According to DFT-r2SCAN, Cu2B2Se3S [#5] has an incompressibility of 103 GPa.
According to r²SCAN+rVV10, Tl3AsSe3 [R3m] has an incompressibility of 25 GPa.
At the DFT-r2SCAN level, Zr2CoNi [#38] shows an incompressibility of 138 GPa.
At the r²SCAN+U level, Bi2CoTcO6 [#15] shows an incompressibility of 117 GPa.
At the DFT-r2SCAN level, ordered Hf0.875Zr0.125O2 [#2] shows an incompressibility of 204 GPa.
At the r²SCAN+rVV10 level, Ag16Zn8Sn7MoTe8S24 [#8] shows an incompressibility of 58 GPa.
According to r²SCAN+U, Cu2Ge3O8 [#12] has an incompressibility of 166 GPa.
According to r²SCAN+rVV10, CaPb31Se32 [#221] has an incompressibility of 54 GPa.
At the DFT-r2SCAN level, cadmium metagermanate [#15] shows an incompressibility of 108 GPa.
At the DFT-r2SCAN level, PmMg2Ir [#63] shows an incompressibility of 71 GPa.
According to DFT-PBEsol, Sc2OsIr [#225] has an incompressibility of 183 GPa.
At the DFT-r2SCAN level, Nb36OsSi23 [#25] shows an incompressibility of 204 GPa.
At the DFT-r2SCAN level, Hf2MoTl [#225] shows an incompressibility of 146 GPa.
According to DFT-r2SCAN, HfTa5Nb6 [#71] has an incompressibility of 176 GPa.
According to DFT-r2SCAN, ZrTi2Ga4 [#139] has an incompressibility of 124 GPa.
According to r²SCAN+U, La3FeO6 [#36] has an incompressibility of 123 GPa.
According to DFT-r2SCAN, ordered Hf0.5Zr0.5Rh [#225] has an incompressibility of 181 GPa.
According to DFT-r2SCAN, Ti3RhN [Cmcm] has an incompressibility of 201 GPa.
At the DFT-PBEsol level, Al35SiAs36 [#164] shows an incompressibility of 90 GPa.
According to DFT-r2SCAN, TiNb2Mo [#225] has an incompressibility of 173 GPa.
According to DFT-r2SCAN, Ti2Ga5 [#127] has an incompressibility of 104 GPa.
According to DFT-r2SCAN, Pd48AlP15 [#8] has an incompressibility of 156 GPa.
According to r²SCAN+rVV10, Pb2CdTeO6 [#15] has an incompressibility of 120 GPa.
According to DFT-r2SCAN, PbRu3O8 [#71] has an incompressibility of 218 GPa.
According to r²SCAN+rVV10, UCo3Si2 [#12] has an incompressibility of 172 GPa.
According to DFT-r2SCAN, Pd3Se2 [#155] has an incompressibility of 98 GPa.
At the r²SCAN+rVV10 level, TiSnO4 [#113] shows an incompressibility of 225 GPa.
According to DFT-r2SCAN, CuCdGaS3 [Cm] has an incompressibility of 74 GPa.
At the r²SCAN+U level, Cr2SnTeO8 [#65] shows an incompressibility of 215 GPa.
According to r²SCAN+rVV10, Ca3Ni8In4 [#186] has an incompressibility of 95 GPa.
According to r²SCAN+rVV10, AgCdGaS3 [#8] has an incompressibility of 67 GPa.
In experiments on ZrV2O7 (Pa-3), the bulk modulus is 17 GPa (high-pressure synchrotron X-ray powder diffraction). At the DFT-r2SCAN level, ZrV2O7 [Pa-3] shows an incompressibility of 77 GPa.